{"formula": "Li8SnO6", "sg": "No. 148", "case": "-1% biaxial strain in the (10-10) plane", "measured": "unstrained Li8SnO6 (R-3): volume 8.77 Å³/atom (diffraction)", "xc": "PET-OMat-S (machine-learned potential)", "atomic volume [Å^3/atom]": 8.9}